La2GeSiO7 in Cm by DFT-PBEsol (remark: without LO-TO splitting) -> highest phonon wavenumber at q = 0 (without LO–TO splitting) 947 cm⁻¹
ordered Cd0.5Zn0.5Te in P3m1 by DFT-PBE (remark: without LO-TO splitting) -> highest phonon wavenumber at q = 0 (without LO–TO splitting) 164 cm⁻¹
HfSi2O6 in C222 by DFT-PBE (remark: without LO-TO splitting) -> highest phonon wavenumber at q = 0 (without LO–TO splitting) 1128 cm⁻¹
Ca2PbZrO6 in Fm-3m by DFT-PBEsol (remark: without LO-TO splitting) -> highest phonon wavenumber at q = 0 (without LO–TO splitting) 830 cm⁻¹
IrIn6Si2O8 in Fm-3m by SevenNet-0 (machine-learned potential) (remark: without LO-TO splitting) -> highest phonon wavenumber at q = 0 (without LO–TO splitting) 700 cm⁻¹
TaNb3As2P2 in Cm, -1.6% uniaxial strain along [010] by PET-OMat-S (machine-learned potential) (remark: without LO-TO splitting) -> highest phonon wavenumber at q = 0 (without LO–TO splitting) 391 cm⁻¹
ThLa in Pm-3m by DFT-PBEsol (remark: without LO-TO splitting) -> highest phonon wavenumber at q = 0 (without LO–TO splitting) 82 cm⁻¹
CdZnSeTe in Pmm2, -2.4% biaxial strain in (100), no Poisson relaxation by SevenNet-l3i5+D3(BJ) (machine-learned potential) (remark: without LO-TO splitting) -> highest phonon wavenumber at q = 0 (without LO–TO splitting) 209 cm⁻¹
Fe4Ni in R-3m by MEAM (force field) (remark: without LO-TO splitting) -> highest phonon wavenumber at q = 0 (without LO–TO splitting) 255 cm⁻¹
nantokite (CuCl) by DFT-PBE (remark: without LO-TO splitting) -> highest phonon wavenumber at q = 0 (without LO–TO splitting) 134 cm⁻¹; vs observed: highest zone-centre phonon 166 cm⁻¹ (4.2 K, inelastic neutron scattering)
zinc-blende TiC in F-43m by PET-MAD-S 1.6 (machine-learned potential) (remark: without LO-TO splitting) -> highest phonon wavenumber at q = 0 (without LO–TO splitting) 581 cm⁻¹
rock-salt TiN by DFT-PBEsol (remark: without LO-TO splitting) -> highest phonon wavenumber at q = 0 (without LO–TO splitting) 534 cm⁻¹
PbFCl-type CaHBr, +2% biaxial strain in (001), no Poisson relaxation by PBE+D3(BJ) (remark: without LO-TO splitting) -> highest phonon wavenumber at q = 0 (without LO–TO splitting) 994 cm⁻¹
TiGeSiO6 in P2 by MACE-MPA-0 (machine-learned potential) (remark: without LO-TO splitting) -> highest phonon wavenumber at q = 0 (without LO–TO splitting) 1011 cm⁻¹
InGaAlN3 in P3m1, -1.5% biaxial strain in the (11-20) plane by DFT-PBE (remark: without LO-TO splitting) -> highest phonon wavenumber at q = 0 (without LO–TO splitting) 645 cm⁻¹
Hf3S5Se in P3m1 by PET-OMat-S+D3(BJ) (machine-learned potential) (remark: without LO-TO splitting) -> highest phonon wavenumber at q = 0 (without LO–TO splitting) 332 cm⁻¹